Computed values

ordered Ga0.375Al0.625As0.375Sb0.625 (R3m, no. 160) by DFT (PBEsol) → C44 28.51 GPa, ν_VRH 0.270, H_V (empirical estimate) 4.747 GPa, longitudinal wave velocity of the polycrystalline aggregate 4.659 km s⁻¹, transverse sound velocity v_t of the polycrystalline aggregate 2.615 km s⁻¹, θ_D^el 290.3 K
Ag4CuCl5 (R3m), +2.4% biaxial strain in the (0001) plane, other dimensions held by GFN1-xTB (tight binding) → CBM effective mass 0.85 m_0
PuRuB4 (Cmmm) by DFT (PBEsol) (remark: not the ground state) → longest B bond length in the first coordination shell 1.859 Å
C8H4Cl2N2 (C2/c, no. 15) by r²SCAN+D3(BJ) (remark: without LO-TO splitting) → ω_max(Γ) 3193 cm-1
Mn3P (I-4, no. 82), ε_[001] = -1.6%, uniaxial by hybrid DFT (HSE06) → net spin moment 1.62 μB per atom
NiRu7W2 (P3m1, no. 156) by SevenNet-0 (machine-learned potential) → mean atomic volume 14.2 Å³ per atom
Ga5AlN5As (P3m1, no. 156) by hybrid DFT (HSE06) → density of states within about 0.4 eV of the Fermi energy 0.049 states/eV per atom
PtZr7Si8 (Cm, no. 8) by DFT (r2SCAN) → mean atomic volume 17.6 Å³ per atom
Au4RhSc5 (P4/mmm, no. 123), in the Sc5RhPd4 lattice by DFT (r2SCAN) → density of states within about 0.2 eV of the Fermi energy 0.625 states/eV per atom
ZnSr2O3 (P-3m1, no. 164) by SevenNet-0+D3(BJ) (machine-learned potential) → frequency of the lowest Γ-point optical mode (negative values denote imaginary frequencies) 41.25 cm-1
Ge3Se2S (Amm2, no. 38), (001) plane strained biaxially by -1.6% by hybrid DFT (HSE06) → density of states within about 0.2 eV of the Fermi energy 0.048 states/eV per atom
MnCa2S3 (P-3m1, no. 164) by MACE-MPA-0 (machine-learned potential) (remark: not the ground state) → B_0 64 GPa
Cu7PtAu (Imm2), +0.8% biaxial strain in the (100) plane by DFT (r2SCAN) → cell parameter a 2.700 Å, lattice parameter b 7.965 Å, cell length c 10.72 Å, theoretical density 12.05 g/cm3, mean NN distance 2.544 Å, minimum distance from Au to its nearest neighbors 2.652 Å
Ga2Te3 (I4_1md, no. 109) by hybrid DFT (HSE06) → calculated smallest valence-to-conduction band gap at the same k-point 1.822 eV, harmonic average of the effective mass of holes over crystal directions 0.318 m_0; vs expt.: Ga2Te3 (α, cubic, F-43m): hole mass 0.23 m_e
Hf2Mn2CSi2 (I4/mmm, no. 139), alternating spin-up and spin-down (001) planes by r²SCAN+SOC → net spin moment 0.00 μB per atom
SO2 (Aea2, no. 41), at 6 gigapascals by HSE06+D3 → mean atomic volume 13.8 Å³ per atom; vs expt.: SO2 (Aea2) at ambient pressure: volume 18.45 Å³/atom (143 K, diffraction)
KAlTe2 (Cccm) by DD-r²SCANH → calculated smallest valence-to-conduction band gap at the same k-point 3.223 eV
Co2BaF6 (P-31m, no. 162) by TASK → maximum atom-resolved spin moment 2.803 μB
TiW5Ta (Fmm2, no. 42) by hybrid DFT (HSE06) → density of states within about 0.2 eV of the Fermi energy 0.486 states/eV per atom
Ir4Co3 (I4/mmm, no. 139) by MACE-MPA-0 (machine-learned potential) (remark: without LO-TO splitting) → ω_max(Γ) 227 cm-1
AuNb (P4/mmm, no. 123), (001) plane strained biaxially by +2% by HISS → mean atomic volume 17.6 Å³ per atom
ordered AlGaS2.5Se0.5 (C2, no. 5), (001) plane strained biaxially by -0.75% by DFT (PBEsol) → calculated smallest valence-to-conduction band gap at the same k-point 1.327 eV
Mg2C3 (Pnnm, no. 58), (001) plane strained biaxially by +2% by DFT-LDA → calculated smallest valence-to-conduction band gap at the same k-point 2.367 eV
CuCsAs (C2/m, no. 12), (100) plane strained biaxially by -1.5% by vdW-DF3-opt2 → calculated E_g 0.00 eV
Sn2CdHgS4 (P2/m) by hybrid DFT (HSE06) (remark: doubtful: it includes the strain energy of another functional's geometry) → formation energy from the elements -0.23 eV per atom
Mn3Nb2Ti (P4/mmm, no. 123), ε_[001] = +2.4%, uniaxial by DFT (r2SCAN) → net spin moment 0.09 μB per atom
CrScC2 (P4/nmm, no. 129) by hybrid DFT (HSE06) → formation energy from the elements -0.04 eV per atom
C3S8 (P-1, no. 2), at 1.5 gigapascals by HSE06+D3(BJ) → calculated smallest valence-to-conduction band gap at the same k-point 2.420 eV
wurtzite ZnPo, (0001) plane strained biaxially by +2% by DFT (r2SCAN) → perpendicular strain ε_⊥ along the (0001) normal -1.079 %
Bi2S2Te (I4/mmm) by DFT (PBEsol) → density of states within about 0.2 eV of the Fermi energy 0.317 states/eV per atom
InZn2Sb2 (I4/mmm, no. 139), (110) plane strained biaxially by +2.4% by DFT (r2SCAN) → mean atomic volume 25.8 Å³ per atom
MnSeO4 (Cmcm, no. 63), (001) plane strained biaxially by -2.25% by revTPSS → maximum atom-resolved spin moment 4.465 μB; vs expt.: unstrained MnSeO4 (α, NiSO4 type, Cmcm): ordered moment 4.76 μB (for Mn, 5 K, neutron diffraction)